DFT results

HSE06 gives RbZn(SO4)Cl [P21/c] a calculated minimum direct energy gap of 6.59 eV.

r2SCAN gives CdZn₃Se₄ [I4̄2m, No. 121] a modulus of rigidity of 25 GPa and a Young's modulus of 66 GPa.

r2SCAN+rVV10, with independent particles predicts that CaIn2Sb2 [P63/mmc] has an optical constant k of the film at 193 nm of 1.99 and a real part of the film's complex refractive index at 193 nm of 0.76.

Boltzmann equation in PET-MAD, on a structure that the potential relaxed and DFT didn't gives zircon-type ScAsO₄ (temperature: 300) a MLIP-BTE fraction of phonon thermal conductivity arising from intermode tunneling at room temperature of 4.69 %, a MLIP-BTE ratio of four-phonon to total scattering for heat-conducting modes at room temperature of 7.0 %, a MLIP-BTE mean free path Λ50 at 50% thermal conductivity accumulation at room temperature of 27.0 nm, a lattice thermal conductivity along the a axis at room temperature from the Boltzmann transport equation with a machine learning interatomic potential of 9.30 W/(m·K), a bb component of the lattice thermal conductivity tensor at room temperature (BTE with MLIP force constants) of 9.30 W/(m·K) and a phonon thermal conductivity along the c axis at room temperature from the BTE with an ML potential of 13.29 W/(m·K).

phonons at Γ and the response to a field (r2SCAN) predicts that Al₂SbP [I4̄2d, No. 122] has a zero-frequency dielectric constant ε(0) given to AMSET of 10.9 and an effective phonon energy for polar optical scattering of 52 meV.

PBEsol predicts that GaPbBi [I4mm, No. 107] has a resistivity of a square wire of width 8 nm at room temperature, including spin-orbit coupling of 50.8 micro-ohm cm.

HSE06, on the structure from r2SCAN+rVV10, of the electrons alone, at long wavelengths gives SiSe [Cmc2₁, No. 36] a HSE06 birefringence of 0.450 and an index of refraction calculated with HSE06 of 2.630.

r2SCAN predicts that HfTi₂P [Cmcm, No. 63] has a crystal density of 7.66 g/cm3, a signed distance to the hull of all other phases (positive above) of -23 meV/atom, an atomization energy per atom of 5.73 eV per atom and a D(EF) of 0.72 per eV per atom.

harmonic phonons in HSE06 (as a correction to r2SCAN's) gives Ba₃Ti₂O₇ [Fmm2, No. 42] a HSE06-calculated single-axis √⟨u²⟩ of Ti at T = 298 K of 0.067 Å and a mean vibration frequency ⟨ω⟩ of titanium atoms at the HSE06 level of 310 1/cm.

r2SCAN gives CaZnTeS [P3m1, No. 156] a r2SCAN phonon thermal conductivity in the a direction at room temperature from Boltzmann transport theory of 3.17 W/(m·K), a component of the lattice thermal conductivity tensor along b at room temperature (DFT-r2SCAN, BTE) of 3.17 W/(m·K), a c-axis κ_lat at room temperature from first-principles Boltzmann transport (r²SCAN) of 0.90 W/(m·K), a phonon mean-free-path at a normalised accumulated thermal conductivity of 0.5 at room temperature (Peierls–Boltzmann equation, r²SCAN) of 11.8 nm, an isotopically pure average lattice thermal conductivity at room temperature (r2SCAN, BTE) of 2.43 W/(m·K) and a four-phonon scattering fraction for heat-carrying modes at room temperature from the Boltzmann transport equation with r2SCAN of 21.3 %.

r2SCAN+D4 gives LiTaF6 [R-3] a mean atomic volume of 12.9 Å3/atom.

time-dependent r2SCAN predicts that Fe₄AlGe [C2/m, No. 12] has an energy loss at the strongest EEL peak by time-dependent density functional theory of 20.7 eV.

r2SCAN predicts that the (-112) surface of Gd5Te7 [P-1] has a specific surface energy of 0.39 J/m².

r2SCAN with the coupling to phonons gives YMgGa3 [Cmcm] a Sommerfeld constant from r2SCAN with any spin-orbit coupling correction included of 6.66 mJ/(mol K²).

r2SCAN+rVV10 gives Rh₄GaGe₃ [R3, No. 146] a mean atomic volume of 14.1 Å3/atom.

r2SCAN+rVV10 predicts that Cd4ZnTe5 [I-4] (temperature: 300) has a LTC in the direction of easiest heat flow at room temperature from the phonon Boltzmann equation at the r2SCAN level of 4.35 W/(m·K), an isotopically pure average lattice thermal conductivity at room temperature (r2SCAN, BTE) of 4.15 W/(m·K), a four-phonon scattering fraction for heat-carrying modes at room temperature from the Boltzmann transport equation with r2SCAN of 24.7 %, a phonon mean-free-path at a normalised accumulated thermal conductivity of 0.5 at room temperature (Peierls–Boltzmann equation, r²SCAN) of 180.1 nm, a r2SCAN phonon thermal conductivity in the a direction at room temperature from Boltzmann transport theory of 4.35 W/(m·K) and a component of the lattice thermal conductivity tensor along b at room temperature (DFT-r2SCAN, BTE) of 4.35 W/(m·K).

r2SCAN+rVV10 gives Al₂Ge₄O₁₁ [P1̄, No. 2] a crystal density of 3.79 g/cm3, a signed distance to the hull of all other phases (positive above) of 114 meV/atom and an atomization energy per atom of 5.46 eV per atom.

r2SCAN gives ReRu₃ [P6₃/mmc, No. 194] a net transport spin polarization along the majority-spin direction of 0.00 %, a minimum plasma frequency over all directions of 5.11 eV, an ωp (maximum over directions) of 5.91 eV, a resistivity × mean free path (ρλ) of 9.9 10⁻¹⁶ Ω m², a ρλ along the best axis of 7.9 10⁻¹⁶ Ω m² and a highest ρλ among the transport axes of 11.4 10⁻¹⁶ Ω m².

r2SCAN predicts that the Zn₂TiON₂(101̄0) surface [P6₃mc, No. 186] has an E_vac − E_VBM of 5.24 eV.

linear response in r2SCAN predicts that Sc₃Hf₄N₈ [C2/m, No. 12] has an electron-phonon coupling constant of 0.29.

r2SCAN+rVV10 predicts that the (010) surface of Ga3AsTeSe2 [Cm] has an E_vac − E_VBM of 5.42 eV.

r2SCAN+rVV10 gives anorpiment (As₂S₃) a mean atomic volume of 24.6 Å3/atom. When it is measured, the volume is 24.42 Å³/atom (diffraction).

r2SCAN gives SrCa3Si4 [Pmm2] a mean atomic volume of 24.7 Å3/atom.

ensemble Monte Carlo (on r2SCAN's valleys corrected by HSE06) gives Ruddlesden-Popper Ba₂SnO₄ (bands: hse06, direction: fastest, kelvin: 213, field: 300, length: 50) an electron drift mobility in the field direction from Monte Carlo simulation at 213 K of 180 cm²/Vs.

r2SCAN gives Sr₆YAl(BO₃)₆ [R3̄, No. 148] a modulus of rigidity of 50 GPa and a Young's modulus of 128 GPa.

r2SCANh predicts that zinc-blende CdS has a net magnetization of 0.00 Bohr magnetons per atom.

r2SCAN gives MgTi₃Co₄ [R3̄m, No. 166] an E_f of -0.30 eV per atom.

phonons alone in r2SCAN, at 300 K predicts that Ni2B [I4/mcm] has an electron mean free path λ at room temperature (r2SCAN, with any SOC correction) of 10.8 nm and a resistivity due to electron-phonon scattering at room temperature of 8.13 micro-ohm cm. In experiments on Ni2B (I4/mcm), the resistivity is 14 μΩ cm (298 K).

r2SCAN predicts that Li2Si2O5 [Pbcn] (temperature: 300) has an isotopically pure average lattice thermal conductivity at room temperature (r2SCAN, BTE) of 8.19 W/(m·K), a four-phonon scattering fraction for heat-carrying modes at room temperature from the Boltzmann transport equation with r2SCAN of 15.5 % and a phonon mean-free-path at a normalised accumulated thermal conductivity of 0.5 at room temperature (Peierls–Boltzmann equation, r²SCAN) of 57.3 nm.

r2SCAN gives Co₃Ga [P6₃/mmc, No. 194] a net magnetization of 1.25 Bohr magnetons per atom.

r2SCAN predicts that the Ag₃ZnIn(201) surface [P1̄, No. 2] has a specific surface energy of 0.74 J/m².

r2SCAN+DMFT at 600 K with a fixed double counting, paramagnetic, with an assumed rate for phonons predicts that CoRu₃ [Cmmm, No. 65] (remark: with mostly assumed scattering) has a ρ_DMFT(600 K) of 10 micro-ohm cm and a DMFT Seebeck coefficient at 600 K of 7.1 μV K⁻¹.